DFT results

## TiNbSi₄ (Amm2), under biaxial strain of -3% in the (001) plane
MACE-MPA-0 (machine-learned potential) results
strain energy: 31.09 meV per atom
average in-plane stress (tensile positive): -11.76 GPa

## L12 MnNi3 (Pm-3m)
LDA (VWN) results
DOS within ~0.2 eV of E_F: 1.263 states/eV per atom
spin polarisation in the vicinity of the Fermi level: 11.62 %
maximum local spin moment: 3.007 Bohr magnetons
experiment: ordered moment 3.18 μB (for Mn, ordered alloy, average Mn moment)

## SrFe₂SnO₆ (P4/mmm)
PET-OMat-S (machine-learned potential) results
elastic constant C44: 80.02 GPa

## alpha-Ga₂O₃ (R3̄c), ε = +2% along [0001], all other strain components zero
GFN1-xTB (tight binding) results
strain energy: 2.720 meV per atom
uniaxial stress (tension positive): 4.103 GPa

## Ru₅Pt₃ (P6̄m2), under biaxial strain of +0.8% in the (0001) plane
PBEsol results
computed band gap: 0.00 eV

## CdHgBeTe3 (P3m1)
PBE results
cell length a: 4.453 angstrom
length of lattice vector c: 11.04 angstrom
calculated density: 6.175 g/cm³
mean nearest-neighbour distance: 2.656 angstrom
d_min(Te–first shell): 2.424 angstrom
maximum first-shell Te–neighbour separation r_max: 2.837 angstrom

## Sc2AuZnGe2 (Pmm2)
MACE-MPA-0 (machine-learned potential) results
arithmetic mean of the Voigt and Reuss shear moduli: 41.64 GPa
isotropic Young's modulus in the Voigt–Reuss–Hill (VRH) scheme: 107.8 GPa
Poisson's ratio (Hill): 0.294
longitudinal sound speed in the polycrystalline material: 4.365 km s⁻¹
v_t (polycrystal): 2.358 km s⁻¹
elastic-constant Debye temperature T_D: 296.9 K

## WN (P63mc), started as P63mc
PBEsol+SOC results
remark: doubtful: it includes the strain energy of another functional's geometry
formation energy: -0.40 eV atom⁻¹
experiment: WN (phase not stated): formation enthalpy -24 kJ/mol

## ordered Si₀.₅Ge₀.₅ (Pmma), uniaxial [001] strain of +1.2%
PBE results
remark: without LO-TO splitting
highest-frequency Γ mode without LO–TO splitting: 463 cm-1
experiment: Si0.5Ge0.5 (diamond-type random alloy, Fd-3m): highest zone-centre phonon 490 cm⁻¹ (film, 300 K, Raman scattering)

## LuTaO4 (P-4m2)
GW (G0W0 from PBE) results
remark: doubtful
computed lowest direct band-gap energy E_dir: 2.407 eV

## SnBiSbTe₄ (I4̄m2)
LDA results
formation energy: -0.06 eV atom⁻¹

## SnHfSiO6 (P1), on the lattice of GeHfSiO6
PBE0@PBE results
computed lowest direct band-gap energy E_dir: 6.019 eV